PET-OMat-S (machine-learned potential) gives CrIr<sub>7</sub> in Fm-3m an isotropic shear modulus μ (Hill approximation) of 205.1 GPa, a polycrystalline Young's modulus (Hill) of 504.4 GPa, an elastic stiffness constant C<sub>11</sub> of 514.3 GPa, an elastic stiffness constant C<sub>12</sub> of 209.4 GPa, an elastic stiffness constant C<sub>44</sub> of 250.1 GPa and a VRH Poisson's ratio of 0.230.
r²SCAN gives Cs<sub>4</sub>MgCdGe<sub>2</sub> in C2/m a volume per atom of 42.1 Å^3/atom.
r²SCAN+D3(BJ)+SOC gives CBr<sub>3</sub>F in Pnma (remark: doubtful) an electron band mass of 1.51 m0.
r²SCAN gives ScAgOSe in P4/nmm a hole eff. mass (directional harmonic avg.) of 0.588 m0, an elastic stiffness constant C<sub>11</sub> of 56.24 GPa, an elastic stiffness constant C<sub>12</sub> of 200.3 GPa, an elastic stiffness constant C<sub>13</sub> of 50.99 GPa and an elastic stiffness constant C<sub>33</sub> of 140.7 GPa.
rev-vdW-DF2 gives SnV<sub>2</sub>S<sub>5</sub>Te in P3m1 ((0001) biaxial strain, ε = +0.5%) a N(E) within ~0.2 eV of E<sub>F</sub> of 0.505 states/eV per atom, an electron spin polarization in an energy window around E<sub>F</sub> of -52.61 %, a maximum site-projected spin moment of 0.709 μB, a strain-induced change in total energy of 0.547 meV atom⁻¹ and a direction-averaged in-plane stress σ<sub>ip</sub> (positive for tension) of 0.867 GPa.
GW (G₀W₀@PBE) predicts that B2 MgY in Pm-3m has a computed band gap E<sub>g</sub> of 0.00 eV.
HSE gives Cs₃KRb₂O₆ in No. 44 an electron band mass of 0.66 m0.
LDA gives V<sub>2</sub>MoSi<sub>2</sub> in P4/mbm a N(E) within ~0.2 eV of E<sub>F</sub> of 0.881 states/eV per atom.
MS1 predicts that trigonal BaSi<sub>2</sub> has a volume per atom of 25.7 Å^3/atom. Measurements on it find a volume of 25.20 Å³/atom (diffraction).
LDA predicts that CsBe<sub>4</sub>As<sub>3</sub> in P4/mmm has an isotropic shear modulus μ (Hill approximation) of 39.50 GPa, a polycrystalline Young's modulus (Hill) of 95.34 GPa, an elastic stiffness constant C<sub>11</sub> of 141.6 GPa, an elastic stiffness constant C<sub>12</sub> of 9.40 GPa and an elastic stiffness constant C<sub>13</sub> of 27.51 GPa.
rVV10 gives Kr in Im-3m a computed band gap E<sub>g</sub> of 6.75 eV. Experiment gives Kr (solid) a band gap of 11.6 eV (ionization to conduction band bottom).
GGA-PBEsol predicts that LaAsO<sub>4</sub> in I4<sub>1</sub>/amd (lattice parameters set to LaVO<sub>4</sub> values) has a computed band gap E<sub>g</sub> of 3.92 eV.
r²SCAN predicts that TiMnSb in P4/nmm (under +2.25% shear between [001] and [100]) has a N(E) within ~0.2 eV of E<sub>F</sub> of 0.454 states/eV per atom, a strain-induced change in total energy of 0.804 meV atom⁻¹ and a σ<sub>shear</sub> of 0.671 GPa.
EAM (force field) gives Zr<sub>4</sub>PtCu in I422 an elastic stiffness constant C<sub>44</sub> of 42.75 GPa, a VRH Poisson's ratio of 0.417, an isotropic aggregate V<sub>P</sub> of 4.090 km/s, a v<sub>t</sub> (polycrystal) of 1.541 km/s and an elastic Debye temperature θ<sub>D</sub> of 193.1 K.
HSE predicts that H-phase Ti<sub>2</sub>AlC (under uniaxial strain of +2% in the [0001] direction) has a volume per atom of 13.9 Å^3/atom.
MACE-MPA-0 (machine-learned potential) gives Zn2STe in I-42d a volume per atom of 24.5 Å^3/atom.
MS2 predicts that Cu<sub>2</sub>AlGaSSe<sub>3</sub> in P1 (remark: doubtful: it includes the strain energy of another functional's geometry) has a formation energy from the elements of -0.58 eV atom⁻¹.
GLLB-SC gives Hg2Cd6S7Se in P3m1 an electron band mass of 0.12 m0.
OFR2 gives MnCu<sub>4</sub>In in F-43m (parallel (FM) spin order) a N(E) within ~0.4 eV of E<sub>F</sub> of 0.344 states/eV per atom, an electron spin polarization in an energy window around E<sub>F</sub> of 13.18 % and a maximum site-projected spin moment of 3.959 μB. Experimentally, MnCu4In (P63mc) has an ordered moment of 4.5 μB (for Mn, at 22 K, by neutron diffraction).
GGA-PBEsol gives Rh<sub>4</sub>Co<sub>5</sub>Ni in P-6m2 a N(E) within ~0.2 eV of E<sub>F</sub> of 1.275 states/eV per atom, an electron spin polarization in an energy window around E<sub>F</sub> of -11.81 % and a maximum site-projected spin moment of 1.738 μB.
PET-OMat-S (machine-learned potential) predicts that Ba<sub>4</sub>Pd<sub>4</sub>Li<sub>3</sub>CuZn<sub>4</sub> in R3m has a volume per atom of 24.8 Å^3/atom.
rev-vdW-DF2 predicts that Sn<sub>3</sub>SSe<sub>3</sub>Te<sub>2</sub> in P3m1 (P3m1-type order, 12% pairs of dissimilar atoms) has a formation energy from the elements of -0.25 eV atom⁻¹.
HSE gives Zn<sub>3</sub>In<sub>3</sub>Si<sub>2</sub>TaO<sub>14</sub> in P321 a density ρ of 5.880 g cm⁻³, an average distance from each atom to its closest neighbor of 1.840 Å, a cell length a of 7.978 Å, a unit cell dimension c of 5.132 Å and a mean distance d<sub>avg</sub> of the 4 nearest atoms from the In site of 2.090 Å.
PET-OMAD-S+D3(BJ) (machine-learned potential) gives C<sub>7</sub>H<sub>3</sub>IN<sub>4</sub> in P2<sub>1</sub> (at 4.5 GPa) (remark: without LO-TO splitting) a highest phonon wavenumber at q = 0 (without LO–TO splitting) of 3156 1/cm.
r²SCAN+SOC predicts that Ti<sub>6</sub>Al<sub>2</sub>PN in C2/m has a N(E) within ~0.2 eV of E<sub>F</sub> of 0.633 states/eV per atom.
HSE predicts that vacancy-ordered double perovskite Cs<sub>2</sub>TeCl<sub>6</sub> (remark: doubtful: two programs disagree under PBEsol) has an isotropic aggregate V<sub>P</sub> of 2.146 km/s.
r²SCAN predicts that La<sub>2</sub>CoAlO<sub>6</sub> in R-3 has a cell length a of 5.377 Å, a unit cell dimension c of 13.07 Å, a density ρ of 6.997 g cm⁻³ and an average distance from each atom to its closest neighbor of 2.017 Å.
PET-OMat-S (machine-learned potential) gives TiMoN<sub>2</sub> in P6<sub>3</sub>/mmc (under +1.5% shear between [1-100] and [0001]) a strain-induced change in total energy of 1.403 meV atom⁻¹ and a σ<sub>shear</sub> of 3.017 GPa.
HSE predicts that KBrF<sub>2</sub> in R-3m has a computed smallest direct gap of 4.430 eV, an elastic stiffness constant C<sub>11</sub> of 23.75 GPa, an elastic stiffness constant C<sub>12</sub> of 11.03 GPa, an elastic stiffness constant C<sub>13</sub> of 15.43 GPa, an elastic stiffness constant C<sub>33</sub> of 35.20 GPa and an elastic stiffness constant C<sub>44</sub> of -0.39 GPa.
GGA-PBEsol gives RhCu<sub>4</sub>Al<sub>5</sub> in C2/m a N(E) within ~0.2 eV of E<sub>F</sub> of 0.275 states/eV per atom.
HSE12 gives SrCu<sub>2</sub>Ga<sub>2</sub> in P4/nmm a computed band gap E<sub>g</sub> of 0.00 eV.
PET-MAD-S 1.6+D3(BJ) (machine-learned potential) gives Sc<sub>2</sub>H<sub>2</sub>FBr<sub>3</sub> in P3m1 a formation energy from the elements of -1.96 eV atom⁻¹.